First-principles data

| compound | space group | system | measured | method | remark | result |
|---|---|---|---|---|---|---|
| half-Heusler BiRhZr | - | - | - | GW (G0W0@PBEsol) | - | calculated smallest direct gap 1.349 eV |
| hexagonal Co2Y2Te | P-6m2 | - | - | r²SCAN+SOC | - | net moment 0.47 μB per atom |
| CaMg6Y | P4/mmm | - | - | PBEsol | - | resistivity from phonons at 300 K (in the basal plane) 19.57 μΩ cm; resistivity from phonons at 300 K (along c) 16.01 μΩ cm; electron-phonon coupling constant λ 0.323; electrons' mean free path at 300 K 7.661 nm |
| orthorhombic GaNi2Cu2Zr | Imm2 | biaxially strained by +1% in the (001) plane | - | LDA | - | density of states within about 0.2 eV of the Fermi level 0.714 states/eV per atom |
| orthorhombic Mg3SSe2 | Immm | at 5 GPa | - | PBEsol | - | lowest optical phonon at the zone centre (negative if imaginary) 115.2 cm⁻¹; mean lattice thermal conductivity at 300 K 11.49 W/(m K); mean lattice thermal conductivity at 300 K with a single isotope of each element 11.83 W/(m K) |
| Sn2Se3 | C2/m | - | - | LDA | - | volume 24.5 Å³ per atom |
| monoclinic Ta2SnS4Se2 | C2/m | - | - | BEEF-vdW | - | energy of formation -0.73 eV per atom |
| monoclinic Zn3PbSe2Te2 | Cm | - | - | PBEsol | without LO-TO splitting | top optical phonon 187 cm⁻¹ |
| Ba2LaTaO6 | C2/m | -3% biaxial strain in the (001) plane, other dimensions held | - | r²SCAN+D3(BJ) | - | energy relative to the unstrained cell 27.68 meV/atom; mean in-plane stress, positive in tension -9.795 GPa |
| tetragonal Cr5W3 | P4/mmm | - | - | optB88-vdW | - | volume 13.3 Å³ per atom |
| trigonal CdPb2Se3 | P-3m1 | - | - | PBEsol | - | density 8.041 g/cm³; mean distance to the nearest neighbour 2.939 Å; lattice constant a 4.211 Å; lattice constant c 10.27 Å; mean distance from the Cd site to its 6 nearest neighbours 2.852 Å |
| CuAl2-type In2Ag | - | biaxially strained by -1.5% in the (110) plane | - | HSE06 | - | density of states within about 0.2 eV of the Fermi level 0.310 states/eV per atom; energy relative to the unstrained cell 0.573 meV/atom; mean in-plane stress, positive in tension -0.633 GPa |
| hexagonal IrLiS2 | P63/mmc | - | - | PET-OMAD-S (machine-learned potential) | - | lowest optical phonon at the zone centre (negative if imaginary) -32.57 cm⁻¹ |
| cubic MoYRa2O6 | Fm-3m | biaxially strained by +1.5% in the (001) plane | - | r2SCAN | - | volume 15.5 Å³ per atom |
| trigonal TiBaP2S8 | P-3 | biaxially strained by +4.5% in the (0001) plane | - | r2SCAN | without LO-TO splitting | top optical phonon 606 cm⁻¹ |
| monoclinic Ge3HfO8 | C2/m | - | - | PBEsol | - | elastic Debye temperature 627.9 K |
| Pt3Au | Cmmm | - | - | optB88-vdW | doubtful | mean Fermi velocity 3.551 10⁵ m/s |
| trigonal NiRu2 | P-3m1 | biaxially strained by +0.8% in the (0001) plane | - | HSE06 | - | density of states within about 0.2 eV of the Fermi level 0.948 states/eV per atom; mean Fermi velocity 5.125 10⁵ m/s |
| trigonal In3CuCo | P3m1 | biaxially strained by +2% in the (11-20) plane | - | r2SCAN | - | lattice constant a 4.477 Å; lattice constant c 5.431 Å; density 8.384 g/cm³; mean distance to the nearest neighbour 2.649 Å; shortest distance from Cu to its first shell of neighbours 2.682 Å; longest distance from Cu to its first shell of neighbours 3.050 Å |
| orthorhombic CdCs2Se2 | Ibam | - | - | MACE-MPA-0 (machine-learned potential) | - | bulk modulus 16 GPa |
| hexagonal In2Ni4ScLa | P-6m2 | - | - | LDA | - | density of states within about 0.2 eV of the Fermi level 0.677 states/eV per atom |
| hexagonal erbium dialuminide | P6/mmm | - | - | PET-OMat-S (machine-learned potential) | - | energy of formation -0.47 eV per atom |
| tetragonal ZnMgO2 | P4/nmm | - | ZnMgO2 (alloy, P63mc): band gap 4.5 eV (film) | HSE06 | - | calculated band gap 3.72 eV |
| rhombohedral magnesium cyanamide | R-3m | +2% biaxial strain in (11-20), no Poisson relaxation | - | PBE0 | - | calculated band gap 5.64 eV |
| tetragonal Cr2AgScO8 | I-4m2 | - | - | HSE06 | - | volume 12.5 Å³ per atom |
| NaLa2CsTe4 | P2/m | - | - | HSE06 | - | density 4.854 g/cm³; mean distance to the nearest neighbour 3.327 Å; lattice constant a 8.169 Å; lattice constant b 4.713 Å; lattice constant c 8.839 Å; β of the conventional cell 108.3 ° |
| hexagonal Zn3YAs3 | P63/mmc | - | - | HSE06 | - | volume 21.6 Å³ per atom |
| Rh3Zn | Pm-3m | - | - | MACE-MPA-0 (machine-learned potential) | - | energy of formation -0.11 eV per atom |
| monoclinic SnAg4 | C2/m | - | - | HSE06 | doubtful: it includes the strain energy of another functional's geometry | energy of formation -0.02 eV per atom |
| rhombohedral AuBa2As | R3m | - | - | MS2 | - | calculated band gap 0.74 eV |
| trigonal WPtSrO6 | P312 | - | - | r2SCAN | doubtful | mean electron mass 2.53 electron masses |
| tetragonal LiNaK2S2 | P-4m2 | - | - | HSE06 | - | calculated smallest direct gap 3.972 eV |